{"compound": "δ-VN", "system": "on the lattice of VC", "method": "DFT (LDA)", "remark": "without LO-TO splitting", "highest zone-center phonon frequency [cm⁻¹]": 367}
{"compound": "hexagonal AlBNSb", "space_group": "#187", "method": "PBE+D3(BJ)", "remark": "doubtful; without LO-TO splitting", "highest zone-center phonon frequency [cm⁻¹]": 931}
{"compound": "trigonal Hf3W3CN5", "space_group": "#156", "method": "PET-OMat-S (machine-learned potential)", "remark": "without LO-TO splitting", "highest zone-center phonon frequency [cm⁻¹]": 710}
{"compound": "α-SnO", "system": "-2.25% biaxial strain in the (001) plane", "method": "PBE+D3(BJ)", "remark": "without LO-TO splitting", "highest zone-center phonon frequency [cm⁻¹]": 489}
{"compound": "monoclinic ordered BiSbSe1.5Te1.5", "space_group": "#8", "system": "at 4.5 GPa", "method": "PBE+D3(BJ)", "remark": "without LO-TO splitting", "highest zone-center phonon frequency [cm⁻¹]": 185}
{"compound": "tetragonal FePt2Ni5", "space_group": "#123", "method": "EAM (force field)", "remark": "without LO-TO splitting", "highest zone-center phonon frequency [cm⁻¹]": 284}
{"compound": "orthorhombic BaPb2Zr3O9", "space_group": "#38", "method": "MACE-MPA-0 (machine-learned potential)", "remark": "without LO-TO splitting", "highest zone-center phonon frequency [cm⁻¹]": 719}
{"compound": "monoclinic LuGaO3", "space_group": "#8", "method": "SevenNet-0 (machine-learned potential)", "remark": "without LO-TO splitting", "highest zone-center phonon frequency [cm⁻¹]": 766}
{"compound": "TiO2-II", "method": "DFT-PBE", "remark": "without LO-TO splitting", "highest zone-center phonon frequency [cm⁻¹]": 784, "observed": "TiO2 (rutile, P42/mnm): highest zone-centre phonon = 826 cm⁻¹ (single crystal, B2g mode)"}
{"compound": "Na3As-type Rb3As", "space_group": "#194", "system": "+2% biaxial strain in the (0001) plane", "method": "MACE-MPA-0 (machine-learned potential)", "remark": "without LO-TO splitting", "highest zone-center phonon frequency [cm⁻¹]": 92}
{"compound": "tetragonal TiReFeNi", "space_group": "#99", "method": "MACE-MPA-0 (machine-learned potential)", "remark": "without LO-TO splitting", "highest zone-center phonon frequency [cm⁻¹]": 223}
{"compound": "hexagonal InP", "space_group": "#186", "system": "on the lattice of InAs", "method": "PET-OMat-S (machine-learned potential)", "remark": "without LO-TO splitting", "highest zone-center phonon frequency [cm⁻¹]": 267, "observed": "unstrained InP (zincblende, F-43m): highest zone-centre phonon = 308.2 cm⁻¹ (4.2 K, quoted from earlier work)"}